MACE-MPA-0 (machine-learned potential) gives shandite-type Co3Sn2S2 (+1.5% equibiaxial strain in (10-10)) a volume per atom of 15.9 Å³/atom. Measurements on unstrained Co3Sn2S2 (R-3m) find a volume of 15.54 Å³/atom (diffraction).

PBEsol gives AuAg2Sn3 [Fmm2] (uniaxial strain ε = -2% along [100]) a volume per atom of 21.0 Å³/atom.

PBE+D3(BJ) gives Na2AuP [Cmcm] a volume per atom of 20.8 Å³/atom.

TPSS gives C40 chromium disilicide a volume per atom of 11.6 Å³/atom. When it is measured, the volume is 12.02 Å³/atom (diffraction).

rigid-ion Morse (force field) predicts that Nd2CoO4 [Fmmm] (remark: not the ground state) has a volume per atom of 13.6 Å³/atom.

MACE-MPA-0+D3(BJ) (machine-learned potential) gives SnMgGe2N4 [Cm] a volume per atom of 13.3 Å³/atom.

PBEsol gives europium(II) telluride [Fm-3m] (uniaxial strain ε = -1% along [111]) a volume per atom of 32.2 Å³/atom. As measured, unstrained EuTe (Fm-3m) has a volume of 35.68 Å³/atom (diffraction).

LAK gives NbMo [R-3m] a volume per atom of 18.0 Å³/atom.

PBEsol predicts that CoIr [R-3m] (remark: not the ground state) has a volume per atom of 12.4 Å³/atom.

MACE-MPA-0 (machine-learned potential) gives Rb2CuSbCl6 [P-3m1] (external pressure of 3 GPa) a volume per atom of 25.9 Å³/atom.

rev-vdW-DF2 gives titania [P3_221] (+0.8% equibiaxial strain in (0001)) a volume per atom of 19.4 Å³/atom. As measured, unstrained TiO2 (P42/mnm) has a volume of 10.40 Å³/atom (diffraction).

r2SCAN+rVV10 gives TiSnS4 [P-6m2] a volume per atom of 21.1 Å³/atom.

PBEsol predicts that In8PAs7 [I-42m] (external pressure of 0.5 GPa) has a volume per atom of 27.6 Å³/atom.

PBEsol predicts that Pd5NiGe3 [Amm2] (uniaxial strain ε = +3.6% along [010]) has a volume per atom of 14.3 Å³/atom.

PBEsol predicts that FeCo2Ni3 [C2/m] (external pressure of 5 GPa) has a volume per atom of 10.3 Å³/atom.

PBE gives niobium phosphide [I4_1md] a volume per atom of 16.0 Å³/atom.

PBEsol predicts that PbSi5 [C2/m] has a volume per atom of 22.7 Å³/atom.

PET-OMat-S (machine-learned potential) gives Cu5NiSn2 [Pm] (+1.6% uniaxial strain along [001]) a volume per atom of 14.2 Å³/atom.

rev-vdW-DF2 gives PbBeS2 [P3m1] a volume per atom of 22.3 Å³/atom.

MACE-MPA-0 (machine-learned potential) predicts that Pb2TiSnO6 [P4mm] has a volume per atom of 13.6 Å³/atom.

LDA gives CdI2-type hafnium ditelluride a volume per atom of 27.4 Å³/atom.

CHGNet 0.3.0+D3(BJ) (machine-learned potential) gives InAlS3 [Cm] a volume per atom of 20.3 Å³/atom.

PBEsol predicts that KMo3S3 [P6_3/m] (-1% equibiaxial strain in (0001)) has a volume per atom of 20.3 Å³/atom.

PET-OMat-S+D3(BJ) (machine-learned potential) predicts that WMoS4 [P-6m2] (-2% equibiaxial strain in (0001)) has a volume per atom of 17.0 Å³/atom.